r²SCAN gives monoclinic Hg3PbTeSe3 (Cm, monoclinic) an atomic volume of 31 Å³/atom.
r²SCAN gives Ti4Mo3Ir (Pmmm) a ΔHf of -0.3 eV atom⁻¹.
GGA-PBEsol gives tetragonal CuZr2H2 (I4/mmm, tetragonal) (on the lattice of Zr2PdH2) a ρλ product along [001] of 12.84 10⁻¹⁶ Ω m².
GGA-PBEsol gives monoclinic Au3FrS2 (C2/m, monoclinic) a calculated band gap of 1.7 eV.
HSE gives monoclinic sodium nickel oxide (P21/c, monoclinic) a highest spin magnetic moment among all atomic sites of 0.894 μB. When NaNiO2 (monoclinic Jahn-Teller distorted layered structure, C2/m) is measured, the ordered moment is 1 μB (powder, for Ni, neutron diffraction).
optB88-vdW gives orthorhombic FeRuO3 (Amm2, orthorhombic) (remark: not the ground state) a magnetic moment of 0.6 μ_B/atom.
DFT-LDA gives Zr2TiAu (P4/mmm) (on the lattice of Zr2TiCu) a calculated band gap of 0.0 eV.
DFT-LDA gives Pt2AgB (R3m) a mean density of states in a window of roughly ±0.2 eV centred on EF of 0.247 states/eV per atom and an average electron speed at the Fermi level of 6.738 10⁵ m/s.
PET-OMat-S (machine-learned potential) gives CdHg3ZnTe5 (R3m) an atomic volume of 35 Å³/atom.
DFT-LDA predicts that CoRhSi4 (I422) has a mean density of states in a window of roughly ±0.4 eV centred on EF of 0.339 states/eV per atom and a ΔE_mix vs. I4/mcm CoSi2 and I4/mcm RhSi2 of 41.70 meV per atom.
GAM gives orthorhombic AlV2 (Cmcm, orthorhombic) an atomic volume of 14 Å³/atom.
rVV10 gives monoclinic Sb3GaSeS3Te2 (Cm, monoclinic) a ρ_calc of 5.125 g/cc, an average nearest-neighbour interatomic distance of 2.655 angstrom, a unit-cell parameter a of 19.53 angstrom, a lattice parameter b of 4.084 angstrom, a unit cell dimension c of 7.039 angstrom and a conventional unit cell angle β of 92.79 °.
Hartree-Fock predicts that K2AgIrCl6 (P-3m1) (+1% uniaxial strain along [1-100], other dimensions held) has a lowest zone-center optical phonon frequency (negative if imaginary) of -48.17 1/cm.
HSE gives tetragonal GaBiAg2Se4 (I-4, tetragonal) (on the lattice of Ag2InGaSe4) (remark: without LO-TO splitting) a maximum zone-center phonon frequency (no LO-TO splitting) of 251 1/cm.
GGA-PBEsol predicts that orthorhombic Mo2WNb (Imm2, orthorhombic) has a lowest zone-center optical phonon frequency (negative if imaginary) of 158.8 1/cm, an EPC constant λ of 0.242 and a mean free path of electrons at 300 K of 19.75 nm.
r²SCAN gives hexagonal GaHf4PC2 (P-6m2, hexagonal) a mean density of states in a window of roughly ±0.2 eV centred on EF of 0.322 states/eV per atom.
PET-OMAD-S+D3(BJ) (machine-learned potential) predicts that Cd3HgS3Se (P3m1) has an atomic volume of 25 Å³/atom.
rev-vdW-DF2 gives orthorhombic silicon diselenide a calculated Eg (direct) of 1.780 eV.
DFT-LDA gives tetragonal HfTe (I41md, tetragonal) a calculated band gap of 0.0 eV.
r²SCAN gives monoclinic CoPtSi2 (P21, monoclinic) a ρ_calc of 10.28 g/cc, an average nearest-neighbour interatomic distance of 2.340 angstrom, a unit-cell parameter a of 4.519 angstrom, a lattice parameter b of 4.640 angstrom, a unit cell dimension c of 4.778 angstrom and a conventional unit cell angle β of 91.29 °.
GGA-PBEsol gives NaAg3Cl2I2 (C2) an effective mass of electrons of 0.26 mₑ.
r²SCAN gives trigonal ZnMg5O6 (P-3m1, trigonal) (at 10 GPa) an atomic volume of 9 Å³/atom.
PET-OMat-S (machine-learned potential) gives trigonal ZnCdMg2O4 (P3m1, trigonal) a K0 of 109 GPa.
HSE predicts that CuPt3Cd8 (Pm-3m) has a ΔHf of -0.2 eV atom⁻¹.
GGA-PBEsol predicts that Sr3CaSn2O8 (Pm) has a K0 of 115 GPa.
HSE predicts that cubic Al6CuRh (Fm-3m, cubic) has a lowest zone-center optical phonon frequency (negative if imaginary) of 74.59 1/cm.
AM05 gives příbramite (copper antimony diselenide) (Pnma, orthorhombic) (remark: doubtful: it includes the strain energy of another functional's geometry) a ΔHf of -0.2 eV atom⁻¹. In experiments on CuSbSe2 (Pnma), the formation enthalpy is -98.49 kJ/mol (powder, 298 K, EMF).
DFT-LDA gives Zr6GaSb (Pm-3) an atomic volume of 20 Å³/atom.
GGA-PBEsol predicts that Sr2RuN2 (I4/mmm) has a polycrystalline shear modulus in the Voigt-Reuss-Hill approximation of 35.68 GPa, a VRH-averaged elastic modulus E of 92.12 GPa, a C11 of 96.90 GPa, a C12 of 60.85 GPa, a C13 of 43.85 GPa and a C33 of 183.2 GPa.
r²SCAN predicts that hexagonal InMn (P6/mmm, hexagonal) (-2% uniaxial strain along [11-20]) has an atomic volume of 21 Å³/atom.
GGA-PBEsol predicts that trigonal MoTiCN (P-3m1, trigonal) has an atomic volume of 10 Å³/atom.
HSE predicts that Ti2Cd (I4/mmm) (on the lattice of Ti2Ir) (remark: without LO-TO splitting) has a maximum zone-center phonon frequency (no LO-TO splitting) of 370 1/cm.